Simulation summary

orthorhombic MoW2Si6 (space group Immm)
functional: DFT (PBEsol)
remark: doubtful: it includes the strain energy of another functional's geometry
formation energy: -0.49 eV/atom

trigonal Bi3Te2Se (space group P-3m1), same cell size and shape as Bi3Te2S
functional: PBE+D3(BJ)
mean distance to the nearest neighbour: 3.020 Å
mean distance from the Se site to its 3 nearest neighbours: 2.882 Å

monoclinic SnSi2S6 (space group C2)
functional: mBJ
electron effective mass: 0.67 m_e

RuPd2NiGe2 (space group P-4m2)
functional: LAK
density of states within about 0.2 eV of the Fermi level: 0.681 states/eV per atom

HfSTe, 2D sheet, in-plane ε_xx = ε_yy = +0.5%
functional: WC
remark: doubtful
density of states within about 0.2 eV of the Fermi level: 0.172 states/eV per atom

WSeTe, sheet
functional: DFT (PBEsol)
remark: doubtful
ionization potential: 4.67 eV

MgNiF4 (space group Cmmm)
functional: PET-OMat-S (machine-learned potential)
bulk modulus: 99 GPa

tetragonal Al2IrTa (space group I-4m2)
functional: DFT-LDA
calculated band gap: 0.00 eV

CdSnO2 (space group P4mm), at 2 GPa
functional: CHGNet 0.3.0+D3(BJ) (machine-learned potential)
remark: doubtful: it relaxed to a cell whose proportions differ from the given one's by over 8%
volume: 14.9 Å³/atom

hexagonal gallium nitride
functional: r2SCAN meta-GGA
elastic constant C33: 404.1 GPa
elastic constant C44: 97.94 GPa
Poisson's ratio (Hill average): 0.256
Vickers hardness (empirical estimate): 17.32 GPa
longitudinal speed of sound in a polycrystal: 7.586 km/s
transverse speed of sound in a polycrystal: 4.345 km/s
experimental value: C33 390 GPa (wurtzite, 298 K), C44 105 GPa (wurtzite), Poisson's ratio 0.183 (298 K), microindentation hardness 10.2 GPa (wurtzite), longitudinal speed of sound 8 km/s (wurtzite), transverse speed of sound 4.44 km/s (from the single-crystal elastic constants)

rhombohedral TiHfCSi (space group R3m), +3% isotropic strain within the (0001) plane
functional: CHGNet 0.3.0 (machine-learned potential)
volume: 14.9 Å³/atom

Ta5NbC6 (space group Pmmm)
functional: DFT-LDA
density of states within about 0.4 eV of the Fermi level: 0.311 states/eV per atom

TaNbP2 (space group P-6m2)
functional: DFT (PBEsol)
formation energy: -0.65 eV/atom

cubic MoSBr (space group F-43m)
functional: SevenNet-l3i5 (machine-learned potential)
volume: 21.5 Å³/atom

rhombohedral ordered In0.75Al0.25P0.5As0.5 (space group R3m)
functional: PET-MAD-S 1.6 (machine-learned potential)
formation energy: -0.42 eV/atom

tetragonal Ga2InP3 (space group I-4m2)
functional: r²SCAN+D3(BJ)
static dielectric constant: 11.8